* Rb5Au3O2 in Pbam: DFT-r2SCAN volume per atom 30 Å³/atom [expt.: volume 29.92 Å³/atom (diffraction)]